compound; space group; case; observed; theory; remark; result
SiGe; Ama2; (010) surface, 11.1 Å film, hydrogen-capped; -; GGA-PBEsol; -; "nucleus-to-nucleus film thickness excluding hydrogen atoms 9.732 Å; minimum interatomic distance excluding H atoms 2.342 Å"
Cd3ZnSe2Te2; P3m1; -; -; r²SCAN; -; "a-axis lattice constant 4.398 Å; unit-cell edge length c 14.52 Å"
Ba2TaSnO6; P4/mmm; H_{O} (next to 2 Ta), with 8.33% hydrogen; -; GGA-PBEsol; -; density of states within about 0.4 eV of the Fermi energy 0.140 states/eV per atom
rock-salt ScN; Fm-3m; O substituting for N, 1 in 16; -; GGA-PBEsol; -; density of states within about 0.4 eV of the Fermi energy 0.070 states/eV per atom
MgZn3Cd2O6; Cm; -; -; SevenNet-0 (machine-learned potential); -; bulk elastic modulus 115 GPa
Li2AuCd; Fm-3m; Hg_{Au}, with 12.5% mercury; -; GGA-PBEsol; -; density of states within about 0.4 eV of the Fermi energy 0.289 states/eV per atom
Ti3SeS2; Cm; -; -; GGA-PBEsol; -; min. internuclear distance 2.423 Å
B1 calcium monosulfide; -; (001)-oriented surface, slab thickness = 5.6 Å; -; HSE06; -; ionization energy 5.53 eV
Cu2GaAlO4; P-3m1; neutral V_{Cu}, -1.2% biaxial (0001) strain, 32-atom supercell, elemental reference states; -; MACE-MPA-0 (machine-learned potential); -; formation energy E_f 0.71 eV
CuHf2Sb3; P-4m2; neutral V_{Hf}, 24-atom cell, chemical potentials of the pure elements; -; GGA-PBE; -; formation energy E_f 2.33 eV
MgZn2O3; P21; -; MgZn2O3 (alloy, P63mc): band gap = 3.99 eV (film, optical transmission); r²SCAN; -; "theoretical largest eigenvalue gap in the neighborhood of the Fermi level 1.899 eV; theoretical energy gap between occupied and unoccupied states 1.899 eV"
HfCr3N4; Pm-3m; Zr_{Cr}, site fraction 1/12; -; GGA-PBEsol; "not the ground state; doubtful"; "density of states within about 0.4 eV of the Fermi energy 0.386 states/eV per atom; net spin magnetisation per cell 30.68 μB"
TiTaAl4; Amm2; -; -; revPBE; -; theoretical energy gap 0.00 eV
GaAl2Sb3; Cm; -; -; GGA-PBEsol; -; "theoretical largest eigenvalue gap in the neighborhood of the Fermi level 0.590 eV; theoretical energy gap between occupied and unoccupied states 0.590 eV"
Na8TiSiO8; P1; -; -; LAK; doubtful: it includes the strain energy of another functional's geometry; energy of mixing ΔE_mix (reference states: Na4SiO4 and Na4TiO4, both in space group P-1) 5.135 meV atom⁻¹
PbSbO2Br; I4mm; (100) surface, 3.9 Å film; -; RPBE; -; electron affinity 3.10 eV
HfSn3S8; Cm; Bi substituting for Sn (site 3 of 3), 1 in 6; -; LDA; doubtful: the moment doesn't fit the electron count, so bands are partly filled on this k-mesh; "net spin magnetisation per cell 0.729 μB; maximum local spin moment 0.073 μB"
lonsdaleite (C); P63/mmc; neutral C vacancy, 72-atom cell; -; r²SCAN+rVV10; -; theoretical energy gap between occupied and unoccupied states 0.000 eV
C49 titanium disilicide; -; -; -; r²SCAN; -; density of states within about 0.2 eV of the Fermi energy 0.248 states/eV per atom
KCd4P3; R-3m; Ag substituting for Cd (3-fold site), under -3% of biaxial strain in the (0001) plane, 25% Ag; -; AM05; doubtful; "net spin magnetisation per cell 0.001 μB; maximum local spin moment 0.000 μB"
ZrTiGe2Si2; C2; -; -; LDA; -; density of states within about 0.4 eV of the Fermi energy 0.375 states/eV per atom
sudburyite (palladium monoantimonide); -; (10-10)-oriented surface, slab thickness = 14.1 Å; bulk PdSb (B8_1, P63/mmc): band gap = 0 eV (a metal, no gap); GGA-PBE; -; theoretical energy gap 0.00 eV
In2GaSb3; Imm2; (100)-oriented surface, slab thickness = 9.0 Å; -; AM05; -; ionization energy 4.43 eV
AsP; R3m; (11-20) surface, 5.4 Å film; -; LDA; -; electron affinity 4.92 eV